DFT results

At the GGA-PBEsol level, Sr2NBr (space group R-3m) shows a mean atomic volume of 24 Å^3/atom. Experiment gives it a volume of 24.37 Å³/atom (diffraction).

At the r²SCAN level, TiVB4 (space group P6/mmm) shows an intrinsic resistivity at 300 K of 8 uOhm cm.

According to rSCAN, AuPdSb (space group F-43m) has a theoretical band gap of 0.0 eV.

At the r2SCAN+D4 level, NaICl2 (space group C2/c) shows a static dielectric constant of 10.

At the PET-OMat-S (machine-learned potential) level, beta-Si3N4 shows an average lattice thermal conductivity at 300 K of 151.4 W/(m K), a lattice thermal conductivity perpendicular to the c axis at 300 K of 106.5 W/(m K), a c-axis κ_lat at 300 K of 241.3 W/(m K) and a direction-averaged lattice contribution to the thermal conductivity at 300 K with every element isotopically pure of 158.2 W/(m K). When Si3N4 (P63/m) is measured, the thermal conductivity is 30 W/(m K) (ceramic, hot-pressed with sintering aids), the thermal conductivity is 69 W/(m K) (in the basal plane, 300 K) and the thermal conductivity is 180 W/(m K) (β, along c, from thermal diffusivity).

At the r²SCAN level, InAl2N3 (space group P3m1) (+2.25% biaxial strain in the (10-10) plane) (remark: doubtful) shows an ε_∞ (isotropic average) of 5.284 and a directionally averaged long-wavelength refractive index of 2.299.

At the RS-DDH level, BaSrMgTeO6 (space group Cm) shows a theoretical lowest direct band-gap energy E_dir of 5.044 eV.

At the GGA-PBEsol level, Ir2CuZn5 (space group I4/mmm) shows an intrinsic resistivity at 300 K of 15 uOhm cm.

According to GGA-PBEsol, BaLaCu4 (space group P6/mmm) has an intrinsic resistivity at 300 K of 30 uOhm cm.

At the HSE level, Ta2TiV2N5 (space group P3m1) shows a mean atomic volume of 10 Å^3/atom.

At the r2SCAN+rVV10 level, In2As2STe5 (space group R3m) (keeping the Bi2As2STe5 lattice) shows a lowest optical phonon frequency at Γ (imaginary shown as negative) of -27.73 cm⁻¹.

According to DFT-LDA, Ni4In5Sn3 (space group P-43m) has a mean density of states in a window of roughly ±0.4 eV centred on E_F of 0.354 states/eV per atom.